First-principles data

Crystal	Symmetry	Functional	Remark	Bulk modulus [GPa]	experimental value
Br4 Cd1 F2 Zn2	I4/mmm, No. 139	PBEsol	-	38	-
c-Si	-	optB88-vdW	-	89	bulk modulus 98 GPa (diamond)
cubic BaSnO3	Pm-3m, No. 221	PBEsol	-	150	bulk modulus 146 GPa (cubic, ceramic)
Ag3AuCd4Sb4	P-43m	PET-OMAD-S (machine-learned potential)	-	69	-
luzonite-type InGa3P4	P-43m	PBEsol+D3	-	84	-
C3 Ge1 Si4	P-43m, No. 215	PBEsol	-	163	-
Fe2CoNi	P4/mmm	MACE-MPA-0 (machine-learned potential)	-	156	-
Hf1 N3 Zr2	P-3m1, No. 164	PET-MAD-S 1.6 (machine-learned potential)	-	210	-
Co3 Mn1	Pm-3m, No. 221	MEAM (force field)	-	190	-
Au3 S2 Se4 Y3	R3, No. 146	PET-OMat-S (machine-learned potential)	-	38	-
ordered In0.4Ga0.2Al0.4As	R3m, No. 160	PBE	-	56	-
Al1 Co3	Pm-3m, No. 221	EAM (force field)	-	133	-
CaMg7O2F12	Pm	SevenNet-0 (machine-learned potential)	-	80	-
CaMg3H8	Immm	PET-OMat-S (machine-learned potential)	-	44	-
MgTiO3	C2/m	rigid-ion Morse (force field)	doubtful: it relaxed to a cell whose proportions differ from the given one's by over 8%	99	MgTiO3 (R-3): bulk modulus 161 GPa (single crystal, high-pressure single-crystal X-ray diffraction)
ordered Al0.875In0.125P0.75As0.25	C2, No. 5	PBE	-	76	-
In1 N3 Sc1 Y1	Imm2, No. 44	PET-OMAD-S (machine-learned potential)	-	171	-
TiPdAlAs	Pmn21	PET-OMat-S (machine-learned potential)	-	105	-
WCu5	P6322	PBE	-	167	-
Co1 Fe2 Ni2	Imm2, No. 44	MACE-MPA-0 (machine-learned potential)	-	174	-
Mg5Cd	P-62m	PET-MAD-S 1.6 (machine-learned potential)	-	41	-
MgGeTiSnO6	R3	PBE	-	102	-
Pb4SnS2Se3	R-3m	SevenNet-0 (machine-learned potential)	-	46	-
Al2 O4 Sn1	Ama2, No. 40	SevenNet-0+D3(BJ) (machine-learned potential)	-	60	-